Computed values

Crystal  Space group  Case  Functional  Remark  Result  experiment
V2MoO8  Cmm2  +1.5% uniaxial strain along [100]  r²SCAN  doubtful  mean electron effective mass 0.93 m_e  -
ordered SnS0.2Te0.8  R-3m, rhombohedral  under biaxial strain of +2% in the (10-10) plane  SevenNet-0 (machine-learned potential)  -  volume 31.7 Å³/atom  -
PtAl4Ge  P4/mmm, tetragonal  -  r2SCAN+SOC  -  density of states within about 0.2 eV of the Fermi level 0.187 states/eV per atom  -
Ni3Ti-type ZrPd3  -  -  MACE-MPA-0 (machine-learned potential)  -  volume 16.4 Å³/atom  volume 15.74 Å³/atom (diffraction)
La2Ni4P3  I-4m2  -  HSE06  -  theoretical band gap 0.00 eV  -
ZrCoSn  P-62m, hexagonal  -  OFR2  doubtful: the average over energy may be far from the value at the Fermi level itself, and can even change the other way  density of states within about 0.2 eV of the Fermi level 0.333 states/eV per atom  -
ordered Mg0.125Cd0.5Zn0.375S  P3m1, trigonal  +0.8% [0001] uniaxial strain  GAM  -  theoretical band gap 1.71 eV  -
LaAgF4  P4/mmm, tetragonal  -  PBEsol  -  static dielectric constant 10.3  -